First-principles data

Calculations on Cd5Hg3S8 in #156 (P3m1 configuration, 12% heteroatomic pairs) with TPSS (remark: doubtful: it includes the strain energy of another functional's geometry) yield an energy relative to the P3m1 ordering with 25% unlike pairs of -0.611 meV/atom.

Calculations on YNi2Cd in #194 with PBEsol+DMFT yield a maximum long-time d-shell magnetic moment in the paramagnetic phase of 0.069 Bohr magnetons, a maximum short-time (τ = 0) d-shell moment of 0.963 Bohr magnetons and a quasiparticle mass enhancement factor m*/mb of 1.242.

Calculations on Ca2SiS4 in #11 with PBEsol yield a mean atomic volume of 21 Å³ per atom.

With WC, we obtain for MgScPdNi in #216 a bulk modulus B of 111 GPa.

With GFN1-xTB (tight binding), we obtain for GaAl3P4 in #25 (+0.75% (100) biaxial strain) a mean atomic volume of 22 Å³ per atom.

With PBEsol, we obtain for Al2PAs in #160 (-1.6% (10-10) biaxial strain) an elastic strain energy of 5.585 meV/atom and a mean in-plane stress (negative in compression) of -2.561 GPa.

Calculations on GaB3N4 in #44 (external pressure of 4 GPa) with LDA yield a me* of 0.42 m_0.

Calculations on PdCd in #221 with rSCAN yield a mean atomic volume of 17 Å³ per atom. Experimentally, PdCd (P4/mmm) has a volume of 16.64 Å³/atom (diffraction).